{"formula": "U₂Os₂Zn", "sg": "Immm", "xc": "DFT (r2SCAN)", "U spin moment magnitude (with SOC) [μB]": 1.00, "Os spin moment magnitude (with SOC) [μB]": 0.21, "net spin moment with SOC [μB per formula unit]": 2.05}
{"formula": "Y2Pd2Ga", "sg": "Immm", "xc": "DFT (r2SCAN)", "absorption cross section per unit volume of a small sphere in water from 400 to 700 nm [μm²/μm³]": 26, "absorption cross section per unit volume of a small sphere in water from 700 to 1350 nm [μm²/μm³]": 5.4}
{"formula": "Sc₂ZrNiAg₂Al₃", "sg": "Amm2", "xc": "DFT (r2SCAN)", "CIELAB lightness L*": 76, "a* value": 1, "CIELAB b* (+ yellow, − blue)": 0.00, "CIELAB chroma": 1}
{"formula": "ZrRh6In5", "sg": "Cmmm", "xc": "DFT (r2SCAN)", "partial DOS of Zr 4d states at E_F per eV and Zr atom": 0.29, "partial DOS of Rh 4d states at E_F per eV and Rh atom": 0.34, "partial DOS of In 5s states at E_F per eV and In atom": 0.026, "partial DOS of In 5p states at E_F per eV and In atom": 0.16}
{"formula": "Ni₂Ga₂Si", "sg": "P3̄m1", "xc": "DFT (r2SCAN)", "partial DOS of Ni 3d states at E_F per eV and Ni atom": 0.26, "partial DOS of Ga 4s states at E_F per eV and Ga atom": 0.034, "partial DOS of Ga 4p states at E_F per eV and Ga atom": 0.13, "partial DOS of Si 3p states at E_F per eV and Si atom": 0.23}
{"formula": "CaTiNi₂", "sg": "P4/mmm", "xc": "DFT (r2SCAN)", "CIELAB lightness L*": 79, "a* value": -6, "CIELAB b* (+ yellow, − blue)": 16, "CIELAB chroma": 17}
{"formula": "LaAu₄Ge₂", "sg": "P4₂/mnm", "xc": "DFT (r2SCAN)", "volume per atom [A^3/atom]": 20.0}
{"formula": "BaIrIn", "sg": "P2₁/c", "xc": "DFT (r2SCAN)", "imaginary part of the interband dielectric function at 0.5 eV": 55, "imaginary part of the interband dielectric function at 0.75 eV": 33, "imaginary part of the interband dielectric function at 1 eV": 22, "imaginary part of the interband dielectric function at 1.25 eV": 17, "imaginary part of the interband dielectric function at 1.5 eV": 12, "imaginary part of the interband dielectric function at 2 eV": 11}
{"formula": "C14H13NO5", "sg": "P-1", "xc": "r2SCAN+rVV10", "electric field gradient V_zz at N [×10²¹ V/m²]": -6.47, "EFG asymmetry parameter η at the N site": 0.11, "absolute value of the nuclear quadrupole coupling constant of nitrogen [MHz]": 3.20, "highest ν_NQR(N) [MHz]": 2.49}
{"formula": "C₁₂H₁₈IN", "sg": "P2₁", "xc": "r2SCAN+rVV10", "formation energy [eV atom⁻¹]": -0.11}
{"formula": "RbTaOBr₂Cl₂", "sg": "C2", "xc": "r2SCAN + SOC", "spin splitting of the valence band [meV]": 18, "k-linear spin-splitting coefficient of the valence band [eV Å]": 0.22, "conduction-band spin splitting [meV]": 18, "spin-splitting strength α in the conduction band [eV Å]": 0.10}
{"formula": "RuIr₄", "sg": "I4/m", "xc": "DFT (r2SCAN)", "K_0 [GPa]": 372}
{"formula": "Nb₂PtS₆", "sg": "C2/m", "xc": "r2SCAN+rVV10", "Pt 5d PDOS per atom integrated over occupied states": 8.5, "mean energy of the filled platinum 5d states measured from the Fermi level [eV]": -3.58, "Nb 4d PDOS per atom integrated over occupied states": 3.9, "S 3p PDOS per atom integrated over occupied states": 4.4, "mean energy of the filled sulfur 3p states measured from the Fermi level [eV]": -3.40}
{"formula": "Ba2CuAu3Bi4", "sg": "P-4m2", "xc": "r2SCAN+rVV10", "formation energy [eV atom⁻¹]": -0.51}
{"formula": "Zr2NiP", "sg": "Amm2", "xc": "DFT (r2SCAN)", "unscreened free-electron (Drude) plasma energy [eV]": 3.25, "minimum unscreened plasma energy over polarizations [eV]": 2.50, "lowest plasmon excitation energy [eV]": 17.87, "solar absorptivity of the opaque material [%]": 47, "VLT (10 nm film) [%]": 22, "hyperbolic window width [eV]": 0.00}
{"formula": "Rh₂CuZn", "sg": "C2/m", "xc": "DFT (r2SCAN)", "volume per atom [A^3/atom]": 13.2}
{"formula": "FrZn₃F₉", "sg": "P6/mmm", "xc": "DFT (r2SCAN)", "imaginary part of the interband dielectric function at 3 eV": 0.05, "imaginary part of the interband dielectric function at 5 eV": 0.03}
{"formula": "Na₂Mg(SO₄)₂·16H₂O", "sg": "P1̄", "xc": "r2SCAN+rVV10", "shear modulus G [GPa]": 9.8, "modulus of elasticity in tension [GPa]": 26.4, "Poisson's ratio": 0.35, "density [g/cm³]": 1.68, "bulk modulus of elasticity [GPa]": 28.2, "A_U": 0.84}
{"formula": "BaIn₂Sb₄", "sg": "Pnma", "xc": "r2SCAN+rVV10", "CBM effective mass [m0]": 0.22}
{"formula": "RhPTe", "sg": "P2₁3", "xc": "DFT (r2SCAN)", "B/G": 1.50, "speed of sound (longitudinal) [km s⁻¹]": 5.86, "transverse sound velocity [km s⁻¹]": 3.48, "Debye velocity [km s⁻¹]": 3.85, "Debye temperature (Θ_D) [K]": 433, "lower limit of lattice thermal conductivity [W m⁻¹ K⁻¹]": 1.0}
{"formula": "TiRhSn", "sg": "Cm", "xc": "DFT (r2SCAN)", "band gap E_g neglecting spin-orbit coupling (r2SCAN) [eV]": 0.43}
{"formula": "Ti₃CoPt₂", "sg": "P4/mmm", "xc": "DFT (r2SCAN)", "real part of the dielectric function at 633 nm": -3.0, "imaginary permittivity ε″ at 633 nm": 21}
{"formula": "Hf₃Zr₃PtBi₂", "sg": "P6̄2m", "xc": "DFT (r2SCAN)", "K_0 [GPa]": 122}
{"formula": "BaLa2Ag3", "sg": "P4/mmm", "xc": "DFT (r2SCAN)", "Ba 5p PDOS per atom integrated over occupied states": 6.0, "mean energy of the filled barium 5p states measured from the Fermi level [eV]": -14.34, "La 5d PDOS per atom integrated over occupied states": 2.4, "mean energy of the filled lanthanum 5d states measured from the Fermi level [eV]": -1.71, "La 4f PDOS per atom integrated over occupied states": 0.1, "mean energy of the filled lanthanum 4f states measured from the Fermi level [eV]": -1.63}
{"formula": "K₂SnTa₆Br₁₈", "sg": "R3̄", "xc": "r2SCAN+rVV10", "mean net atomic charge of K from Bader analysis [e]": 0.88, "mean net atomic charge of Sn from Bader analysis [e]": 1.22, "mean net atomic charge of Ta from Bader analysis [e]": 1.27, "mean net atomic charge of Br from Bader analysis [e]": -0.59}
{"formula": "ScRhBi", "sg": "F4̄3m", "xc": "DFT (r2SCAN)", "unscreened free-electron (Drude) plasma energy [eV]": 4.37, "lowest plasmon excitation energy [eV]": 1.28, "photon-energy span of the clear window above the plasmon [eV]": 0.00, "solar absorptivity of the opaque material [%]": 54, "VLT (10 nm film) [%]": 30, "interband ε_2 averaged over 800–2500 nm": 5.0}
{"formula": "AgSbSe₂F₆", "sg": "C2/c", "xc": "DFT (r2SCAN)", "density-of-states mass of conduction electrons [m0]": 1.9, "N_c at 300 K [cm^-3]": 6.6e+19, "E_CB2 − E_CB1 [eV]": 0.09, "m_h [m0]": 8.9, "valence band DOS mass [m0]": 8.7, "300 K effective density of valence-band states N_V [cm^-3]": 6.4e+20}
{"formula": "C₄H₁₆Cl₄CuN₂O₂", "sg": "C2/c", "xc": "r2SCAN+rVV10", "electric field gradient V_zz at N [×10²¹ V/m²]": -2.47, "EFG asymmetry parameter η at the N site": 0.78, "absolute value of the nuclear quadrupole coupling constant of nitrogen [MHz]": 1.22, "highest ν_NQR(N) [MHz]": 1.15, "electric field gradient V_zz at Cu [×10²¹ V/m²]": -14.9, "EFG asymmetry parameter η at the Cu site": 0.05}
{"formula": "Ca₂Pt₄Zn₃Al", "sg": "P4̄m2", "xc": "DFT (r2SCAN)", "Pt 5d PDOS per atom integrated over occupied states": 9.3, "mean energy of the filled platinum 5d states measured from the Fermi level [eV]": -3.34, "Zn 3d PDOS per atom integrated over occupied states": 10, "mean energy of the filled zinc 3d states measured from the Fermi level [eV]": -7.30, "Al 3p PDOS per atom integrated over occupied states": 2.5, "mean energy of the filled aluminum 3p states measured from the Fermi level [eV]": -3.71}
{"formula": "V₂Rh₅Si", "sg": "Pbam", "xc": "DFT (r2SCAN)", "DOS at E_F [per eV per atom]": 0.76}
{"formula": "CrTa₂O₆", "sg": "P1̄", "xc": "r2SCAN+U", "volume per atom [A^3/atom]": 11.6, "measured": "CrTa2O6 (P21/c): volume 11.64 Å³/atom (diffraction)"}
{"formula": "PdPt₂Cu₉", "sg": "P4/mmm", "xc": "DFT (r2SCAN)", "formation energy [eV atom⁻¹]": -0.14}